First-principles data

Formula & Space group & Functional & K$_0$ [GPa] & experiment \\
\hline
Li$_2$CuO$_2$ & Immm & r2SCAN & 100 & - \\
Sr$_2$PdO$_3$ & Immm & r²SCAN+rVV10 & 114 & - \\
YMg$_2$ Laves phase & - & r2SCAN & 45 & - \\
Bi$_2$MgMnO$_6$ & P2$_1$/c & r2SCAN & 126 & - \\
LiCaZn2Ge2 & P-3m1 & r2SCAN & 58 & - \\
Pt$_2$MnSi & Cmcm & r2SCAN & 185 & - \\
NiIrO4 & Cmmm & r2SCAN & 201 & - \\
CsFeF$_3$ & C2/c & r²SCAN+U & 57 & - \\
α′-Ga$_2$S$_3$ & Cc & r²SCAN+rVV10 & 43 & bulk modulus 47 GPa (powder, high-pressure X-ray diffraction) \\
La$_2$NiPt & Amm2 & r2SCAN & 74 & - \\
Pb$_2$La$_2$O$_7$ & Fd$\bar{3}$m & r2SCAN & 146 & - \\
ScSi$_3$ & Cmcm & r2SCAN & 97 & - \\
W$_2$Si & I4/mcm & r2SCAN & 299 & - \\
Ti2AlB2 & P-6m2 & r2SCAN & 166 & - \\
Ca$_3$AlN$_3$ & P2$_1$/c & r2SCAN & 103 & - \\
Zn$_{15}$Hf$_{16}$TiO$_{48}$ & P1 & r2SCAN & 198 & - \\
ScMn2Ga5 & I4/mmm & r²SCAN+rVV10 & 90 & - \\
Nb$_4$Zn$_2$C & Fd$\bar{3}$m & r2SCAN & 198 & - \\
Ti$_8$C$_4$O$_3$ & C2/m & r2SCAN & 223 & - \\
Pd$_{13}$Te$_3$ & Fd$\bar{3}$m & r2SCAN & 148 & - \\
Sc2Ir2Al & Immm & r2SCAN & 154 & - \\
Pd4Cu5 & Immm & r2SCAN & 173 & - \\
RbHCl$_2$ & I4/mcm & r²SCAN+rVV10 & 17 & - \\
LiTa$_2$N$_3$ & Immm & r2SCAN & 272 & - \\